Task: estimate the DFT-HSE06 result for Si_C in H-phase AlTi2C (site fraction 1/8).
Answer: density of states within about 0.4 eV of the Fermi level 0.300 states/eV per atom

Q: What does DFT-PBEsol give for P_As in Co2Sc5As in Fmmm, no. 69 (site fraction 1/4)?
A: The density of states within about 0.4 eV of the Fermi level is 1.014 states/eV per atom.

Q: What does HISS give for NiPt5Ge3 in Amm2, no. 38?
A: The density of states within about 0.2 eV of the Fermi level is 0.188 states/eV per atom.

Q: What does sX-LDA give for Cd_Mo (site 1 of 2) in beta-MoMgO4 (site fraction 1/4)?
A: The theoretical widest gap near the Fermi level is 2.971 eV and the theoretical gap between filled and empty levels is 2.971 eV.
In the lab, MoMgO4 (C2/m) shows an optical gap of 4.97 eV (the energy at which the edge's Urbach tails converge, from 100 to 500 K, by optical absorption, on a single crystal).

Q: What does r2SCAN+rVV10 give for P_Se (next to 3 Zr) in ZrHfS2Se2 in P2/m, no. 10 (site fraction 1/8) (remark: doubtful)?
A: The substitution energy is 2.3 eV.

Q: What does DFT-HSE06 give for the VNb2Ta3C6 (010) surface in C2/m, no. 12 (slab thickness = 14.0 Å)?
A: The theoretical band gap is 0.0 eV.

Q: What does MS1 give for NaLiH2Se2 in Pnn2?
A: The mean electron effective mass is 0.44 electron masses.

Q: What does DFT-PBEsol give for the Pt3Nb2 (001) surface in Immm, no. 71 (slab thickness = 7.1 Å)?
A: The work function is 5.4 eV.